First-principles data

Q: What does r2SCAN give for Bi replacing Cu (Bi_Cu) in orthorhombic Cu2CaO3 [Pmmn, #59] (1 in 16)?
A: The electronic density of states near the Fermi level (within about 0.4 eV) is 0.296 states/eV per atom.

Task: estimate the r2SCAN result for a neutral Te vacancy (V_Te) in a sheet of WSTe (48-atom cell) (remark: doubtful).
Answer: E_vac − E_VBM 5.84 eV

Q: What does r2SCAN give for neutral Au on the As site (Au_As) in monoclinic AuK2AsS4 [P21/m, #11] (32-atom cell)?
A: The average outward movement of the atoms coordinating the defect site is 0.121 Å and the maximum atomic displacement in the host lattice is 0.506 Å.

Q: What does rev-vdW-DF2 give for a (10-10)-oriented surface of hexagonal AlCu2Hf [P63/mmc, #194] (10.8 Å film)?
A: The E_vac − EF is 4.09 eV.

Task: estimate the MACE-MPA-0 (machine-learned potential) result for LaAuZnAs2 [P3m1] (remark: without LO-TO splitting).
Answer: highest Γ-point phonon frequency 177 cm^-1

Q: What does PET-OMAD-S (machine-learned potential) give for trigonal NbTaHf [P3m1, #156]?
A: The shear modulus (VRH average) is 29.99 GPa, the E_VRH is 83.69 GPa, the c11 is 172.1 GPa, the c12 is 129.6 GPa, the c13 is 103.9 GPa and the c33 is 180.7 GPa.

Task: estimate the PBEsol+DMFT result for a (10-10)-oriented surface of C14 Zn2Ti (8.6 Å film).
Answer: long-time d-shell moment in the paramagnet (maximum over sites) 0.934 μB, largest instantaneous d-shell magnetic moment 1.942 μB and m*/m_band 1.714

Q: What does r2SCAN+rVV10 give for Se replacing Br (Se_Br) in trigonal Sn3Br2I4 [P-3m1, #164] (12.5% Se)?
A: The unit-cell parameter a is 4.387 Å, the lattice constant c is 20.48 Å, the avg. dopant–NN distance (3 neighbors) is 2.801 Å and the lattice volume change on a per-atom basis is -1.334 %.

Task: estimate the PBEsol result for orthorhombic SnMo5 [Cmmm, #65].
Answer: heat of formation 0.14 eV atom⁻¹

Q: What does PET-MAD-S 1.6 (machine-learned potential) give for hexagonal NiSrS3 [P63/mmc, #194] (remark: doubtful: the cell is unstable against strain in DFT)?
A: The c11 is 89.25 GPa, the c12 is 46.12 GPa, the c13 is 21.58 GPa, the c33 is 99.55 GPa and the c44 is -15.02 GPa.

Task: estimate the PBEsol result for the (110) surface of MnFe2Ge [Fm-3m] (4.0 Å film).
Answer: mean nearest-neighbor separation 2.450 Å, slab thickness between the outermost nuclei 2.991 Å and shortest interatomic distance 2.407 Å

Q: What does r2SCAN+D3(BJ)+SOC give for tetragonal Cu4Rh2La [I4/mmm, #139]?
A: The electronic density of states near the Fermi level (within about 0.4 eV) is 0.708 states/eV per atom.

Q: What does WC give for orthorhombic PtW [Pmma, #51]?
A: The calculated band-gap energy is 0.00 eV.

Task: estimate the r2SCAN result for a neutral Al vacancy (V_Al) in hexagonal Al2RuHf6 [P-62m, #189] (27-atom cell).
Answer: average outward movement of the atoms coordinating the defect site -0.012 Å and maximum atomic displacement in the host lattice 0.200 Å

Task: estimate the HSE06 result for a (001)-oriented surface of tetragonal Cd2Rb3Cl7 [I4/mmm, #139] (13.1 Å film).
Answer: specific surface energy 0.09 J/m²

Q: What does PBEsol give for the (110) surface of Li2O [Fm-3m] (11.3 Å film)?
A: The calculated band-gap energy is 3.53 eV.
When bulk Li2O (Fm-3m) is measured, the optical gap is 6.6 eV (optical absorption).

Q: What does PBEsol+DMFT give for MgVN2 [R-3m]?
A: The long-time d-shell moment in the paramagnet (maximum over sites) is 0.380 μB, the largest instantaneous d-shell magnetic moment is 1.661 μB and the m*/m_band is 1.454.

Task: estimate the PET-OMAD-S (machine-learned potential) result for TlSe-type KInS2 [I4/mcm].
Answer: c44 8.46 GPa, Poisson's ratio (Voigt–Reuss–Hill average) 0.270, vL (polycrystal) 3.436 km s⁻¹, vt (polycrystal) 1.929 km s⁻¹ and elastic Debye temperature θD 219.1 K

Q: What does r2SCAN give for a neutral Ti vacancy (V_Ti) in rhombohedral Hf2Al2Ti2C5 [R-3m, #166] (33-atom cell)?
A: The electronic density of states near the Fermi level (within about 0.4 eV) is 0.159 states/eV per atom.

Task: estimate the HSE06 result for Pb replacing In (Pb_In) (site 5 of 7) in monoclinic In7P6Sb [Cm, #8] (1 in 21).
Answer: substitution energy E_sub 1.48 eV

Task: estimate the HSE06 result for a (110)-oriented surface of tetragonal Cu4As [I4/m, #87] (12.3 Å film) (remark: doubtful: it includes the strain energy of another functional's geometry).
Answer: specific surface energy 1.23 J/m²

Q: What does PBEsol give for the (11-20) surface of MgB [R-3m] (9.4 Å film)?
A: The E_vac − EF is 3.99 eV.

Task: estimate the optB88-vdW result for a (110)-oriented surface of cubic AlAgAuY [F-43m, #216] (7.1 Å film) (remark: doubtful: it includes the strain energy of another functional's geometry).
Answer: specific surface energy 1.28 J/m²

Task: estimate the HSE06 result for a neutral interstitial H atom (H_i) in monoclinic WYO4 [C2/c, #15] (24-atom cell).
Answer: electronic density of states near the Fermi level (within about 0.4 eV) 0.180 states/eV per atom

Q: What does MS-PBEl give for the (010) surface of PbCd3Se2Te2 [Amm2] (10.1 Å film)?
A: The calculated minimum direct band gap is 1.819 eV.

Q: What does SevenNet-0 (machine-learned potential) give for the (010) surface of CaPdNiAl5 [Imm2] (10.9 Å film)?
A: The specific surface energy is 1.05 J/m².

Task: estimate the HSE06 result for Y replacing La (Y_La) in tetragonal Ga3NiLa [I4mm, #107] (1 in 5).
Answer: electronic density of states near the Fermi level (within about 0.4 eV) 0.362 states/eV per atom

Task: estimate the PET-OMat-S (machine-learned potential) result for a neutral Cu vacancy (V_Cu) in trigonal BiSnCuCo [P3m1, #156] (36-atom cell, from the pure elements).
Answer: formation energy 0.45 eV

Q: What does r2SCAN-L give for orthorhombic TlV2Nb3 [Cmmm, #65]?
A: The electronic density of states near the Fermi level (within about 0.4 eV) is 0.972 states/eV per atom.

Q: What does HSE06 give for Ga2Al5SiP2Sb6 [P1] (far pair) (remark: doubtful: it includes the strain energy of another functional's geometry)?
A: The pair binding energy (negative = bound) is -0.189 eV.

Task: estimate the r2SCAN+rVV10 result for monoclinic BiScSb2Se6 [Cm, #8] (remark: doubtful: it includes the strain energy of another functional's geometry).
Answer: heat of formation -0.72 eV atom⁻¹

Task: estimate the WC result for a (010)-oriented surface of orthorhombic ZnMg2Si [Amm2, #38] (9.7 Å film).
Answer: E_vac − EF 3.78 eV